First-principles data

DFT-PBEsol run on Sn4S5TeSe2 (space group Cm, #8) finished: volume = 25.1 Å³ per atom
GFN1-xTB (tight binding) run on germanium-IV finished: DOS within ~0.4 eV of E_F = 0.213 states/eV per atom
SevenNet-l3i5 (machine-learned potential) run on Ti8N5 (space group P-4m2, #115), nitrogen-site fluorine (F_N) (site 2 of 4), 1 out of 10 finished: substitution energy E_sub = 0.26 eV
DFT-PBE run on MoPt2Si3 (space group Pmc21), Zn substituting for Si (next to 2 Mo, 4 Pt and 2 Si), 1 in 12 finished: DOS within ~0.4 eV of E_F = 0.217 states/eV per atom
DFT-PBEsol run on (110)-oriented LaIrP surface (space group I4_1md, #109), t_film = 4.4 Å finished: surface energy γ = 1.21 J/m²
optB88-vdW run on C54 titanium digermanide finished: DOS within ~0.2 eV of E_F = 0.356 states/eV per atom
vdW-DF-cx run on (0001)-oriented beta-trisilicon tetranitride surface, t_film = 7.3 Å finished: electron affinity = 3.94 eV [expt.: Si3N4 (amorphous): electron affinity 2.1 eV]
DFT (LDA) run on ordered InSe0.75S0.25 (space group P3m1, #156), sulfur-site chlorine (Cl_S), 1 out of 4 (remark: doubtful: it includes the strain energy of another functional's geometry) finished: substitution energy E_sub = 0.34 eV
PET-OMat-S (machine-learned potential) run on NbMoO4 (space group P2_1/c, #14) finished: volume = 11.4 Å³ per atom
DFT-PBE run on SnGe3 (space group P63mc), neutral Ge vacancy (next to 4 Ge), 32-atom cell, Sn-rich (remark: doubtful: it includes the strain energy of another functional's geometry) finished: E_f = 0.77 eV
PBE0@PBE run on (110)-oriented ordered Mg0.5Zn0.5O surface (space group P4/mmm, #123), t_film = 6.4 Å (remark: doubtful: the step to a band edge, which was taken from another method's bands, may not hold here) finished: ionization potential = 6.34 eV
DFT-PBEsol run on HfGeO4 (hafnium germanate) (space group Cmmm, #65), oxygen-site fluorine (F_O) (next to 1 Ge and 2 Hf), ε_biaxial = -0.8%, strain plane (010) in the ordered-cell basis, F doping level 25% finished: lattice constant a = 6.448 Å, b-axis lattice constant = 6.635 Å, cell parameter along the c axis = 3.019 Å, mean dopant–neighbour distance over the 3 closest atoms = 2.077 Å, ΔV/V (per-atom volumes) = -0.052 %
r2SCAN+D3(BJ) run on Si3AsP2, sheet (remark: doubtful: it includes the strain energy of another functional's geometry) finished: mixing enthalpy ΔH_mix with respect to SiP and SiAs in the same 2D structure = 4.812 meV/atom
revPBE run on GaAlBAs3 (space group P3m1), (11-20) surface, 3.8 Å film finished: ionization potential = 5.41 eV
PET-OMAD-S (machine-learned potential) run on RuCuAl4 (space group I422, #97) finished: lowest optical phonon frequency at Γ (imaginary shown as negative) = 142.1 1/cm
WC run on ilmenite cobalt metatitanate finished: DOS within ~0.2 eV of E_F = 0.624 states/eV per atom, spin polarization near the Fermi level = -99.99 %, maximum site-projected spin moment = 2.471 μ_B [expt.: ordered moment 3.08 μB (ilmenite, for Co, 1.5 K, neutron powder diffraction)]
PW91 run on (11-20)-oriented ordered Sc0.5In0.5N surface (space group P3m1, #156), t_film = 5.3 Å finished: ionization potential = 4.46 eV
DFT-r2SCAN run on RbAlO2 (rubidium aluminate) (space group Pna2_1, #33), (100) slab, t_film = 8.5 Å finished: calculated band-gap energy = 2.93 eV
DFT-r2SCAN run on FeB4 (iron tetraboride) (space group Pnnm, #58), (001) slab, t_film = 9.0 Å (remark: doubtful: it includes the strain energy of another functional's geometry) finished: surface energy γ = 2.61 J/m²
DFT-r2SCAN run on MgZn5O6 (space group Cm, #8), neutral missing zinc atom (v_Zn) (site 2 of 5), 36-atom host supercell, chemical potentials taken from the elemental phases finished: E_f = 6.19 eV
DFT-PBEsol run on (11-20)-oriented MnCoGe surface (space group P6_3/mmc, #194), t_film = 6.0 Å finished: calculated band-gap energy = 0.00 eV
PBEsol+D3(BJ) run on (10-10)-oriented 2H-gallium(III) antimonide surface, t_film = 11.2 Å finished: electron affinity = 3.92 eV [expt.: GaSb (F-43m): electron affinity 4.06 eV (approximate value)]
PBE+D3(BJ) run on BiSbTe2Se (space group R3m, #160), 2D sheet, 3-layer stack (remark: doubtful) finished: ionization potential = 5.48 eV
AM05+U run on SbFeSe3 (space group R3) finished: maximum site-projected spin moment = 3.640 μ_B
DFT-PBEsol run on (110)-oriented CoNi3B2 surface (space group Fmm2, #42), t_film = 7.3 Å (remark: doubtful: it includes the strain energy of another functional's geometry) finished: surface energy γ = 3.09 J/m²
DFT-PBEsol run on ordered In0.75Ga0.25Sb (space group P-43m, #215) finished: calculated band-gap energy = 0.00 eV
PET-MAD-S 1.6 (machine-learned potential) run on In2Al5GaAs5N3 (space group Pm, #6) finished: bulk elastic modulus = 90 GPa
PBE+D3(BJ) run on TaNbS2Se2 (space group P-6m2, #187), niobium-site antimony (Sb_Nb), 1 out of 4 finished: substitution energy E_sub = 3.85 eV
DFT-PBE run on CsCl (caesium chloride), (001)-oriented slab, ~11 Å thick, outermost Cs replaced by Rb finished: nearest-neighbor distance averaged over all atoms = 3.395 Å, distance between the outermost atomic planes = 6.883 Å, distance from a substituted site to the nearest host atom in the film = 3.349 Å
DFT-HSE06 run on WSSe, 2D sheet finished: calculated largest energy gap near the Fermi level = 2.131 eV, calculated HOMO-LUMO gap = 2.131 eV
mBJ run on Li2TaNbO6 (space group R3, #146) finished: calculated band-gap energy = 4.38 eV
PET-OMat-S (machine-learned potential) run on ZrTiNi8As4 (space group Cmmm) finished: ΔE_f = -0.48 eV atom⁻¹